{"formula": "Hf2ZrTiO8", "sg": "P-42m", "xc": "PBE", "volume [Å³ per atom]": 11.0}
{"formula": "anti-CdI2-type Ta2C", "measured": "volume 13.77 Å³/atom (293 K, diffraction)", "xc": "PW91", "volume [Å³ per atom]": 14.0}
{"formula": "Na4SnS4", "sg": "P-421c, tetragonal", "xc": "PBE", "volume [Å³ per atom]": 24.5}
{"formula": "CaH2", "sg": "Fm-3m", "measured": "CaH2 (Pnma): volume 12.25 Å³/atom (150 K, diffraction)", "xc": "AM05", "volume [Å³ per atom]": 13.1}